Calculated properties

Compound  Space group  Theory  Result  experiment
Y2ZrS5  Pnma  r²SCAN+rVV10  calculated smallest direct band-gap energy Eg,dir 1.53 eV  -
AgHgSiF7  I212121  HSE06  calculated smallest direct band-gap energy Eg,dir 3.32 eV; calculated SOC-corrected band gap 3.14 eV  -
YAg3PdO4  Pnma  HSE06  calculated smallest direct band-gap energy Eg,dir 2.40 eV; density 7.18 g/cm^3  -
orthorhombic magnesium silicon nitride  -  HSE06  calculated smallest direct band-gap energy Eg,dir 5.98 eV  MgSiN2 (Pna21): smallest direct gap 6.35 eV (film, optical transmittance)